Computed values

compound, symmetry, system, method, remark, ω_max(Γ) [cm-1], experiment
Ag4PdNiSn2, Pm, -, SevenNet-0 (machine-learned potential), without LO-TO splitting, 166, -
Sn2CdCa, P4/mmm, +1.2% biaxial strain parallel to (001), PET-OMat-S (machine-learned potential), without LO-TO splitting, 184, -
calcium orthostannate, Pbam, -, PET-MAD-S 1.6+D3(BJ) (machine-learned potential), without LO-TO splitting, 616, -
Bi2Cu2AgNi3, Pmm2, -, PET-OMat-S (machine-learned potential), without LO-TO splitting, 220, -
ZnMgSe2, P63mc, -, GGA-PBE, without LO-TO splitting, 315, -
SrZn2P2, P-3m1, -, r2SCAN meta-GGA, without LO-TO splitting, 303, "SrZn2P2 (P-3m1): highest zone-centre phonon = 313 cm⁻¹ (film, Raman)"
Hg2Cd4S3Se3, P3m1, -, PET-OMat-S (machine-learned potential), without LO-TO splitting, 262, -
WTiCAl, R3m, -, PET-MAD-S 1.6 (machine-learned potential), without LO-TO splitting, 648, -
Al2InYO6, Cm, -, MACE-MPA-0+D3(BJ) (machine-learned potential), without LO-TO splitting, 776, -
Cu2Ni, Fm-3m, -, GGA-PBEsol, without LO-TO splitting, 270, -
AlSc2YN4, I-4m2, -, SevenNet-0+D3(BJ) (machine-learned potential), without LO-TO splitting, 634, -
MgPb, Pmma, +3% biaxial strain in the (001) plane, GGA-PBE, without LO-TO splitting, 183, -